Simulation summary

CsCu2AuS2 (space group C2/m, No. 12) by r2SCAN+rVV10 → heat of formation -0.6 eV/atom
PbB2TeO6 (space group R-3, No. 148) by r2SCAN+rVV10 → density ρ 5.87 g cm⁻³, decomposition energy (negative if stable) 147 meV/atom, E_coh per atom 5.36 eV/atom
Cd-substituted ATO-type GaPO4 in the H form by the DFT code (rVV10) → binding energy of NH3 124 kJ/mol, binding energy of H2O 78.9 kJ/mol, density ρ 2.98 g cm⁻³, diameter of the largest sphere that can pass through the pores 3.6 angstrom
CsSrCu8 (space group Cmcm, No. 63) by GGA-PBE → heat of formation 0.1 eV/atom
LiBiF4 (space group I41/a, No. 88) by r2SCAN+rVV10 → V/N 13 Å³ per atom [expt.: volume 13.25 Å³/atom (diffraction)]
CsPt2Sb2 (space group I4/mmm, No. 139) by r2SCAN+rVV10 → magnetic moment 0.0 μ_B/atom
Gd2ThC2I (space group P-3m1) by r²SCAN (remark: the magnetic order is undecided) → maximum magnetic moment on an individual atom 6.97 Bohr magnetons, saturation magnetization 1.25 T, magnitude of the spin polarisation of the Fermi-level density of states 12 %, ferromagnetic stabilization energy relative to the lowest competing magnetic order 1 meV per magnetic atom
AuTh2N2H (space group R3m, No. 160) by r2SCAN+rVV10 → V/N 19 Å³ per atom
MgO: MgO with 2 B and 1 H added, and 3 Mg removed, in charge state −2, structure ae6e55 by r²SCAN → energy referenced to the starting point 0.08 eV
Nb2In2C (space group P-3m1, No. 164) by r²SCAN → heat of formation -0.3 eV/atom
Si: silicon with 1 Al added and 3 Si removed, in charge state +1, structure bb2fb3 by r²SCAN → energy referenced to the starting point 0.26 eV
500 °C-grown Si_(1−x)Ge_x:Ga (x = 35%, Ga concentration 10^20 cm⁻³) by HSE (25% exact exchange in Si, 33% in Ge) defect energies with mass action → log₁₀ of the valence-band hole concentration in cm⁻³ 20.00, log10 of the compensating charge concentration in cm⁻³ 12.38, dopant supersaturation 0.315 eV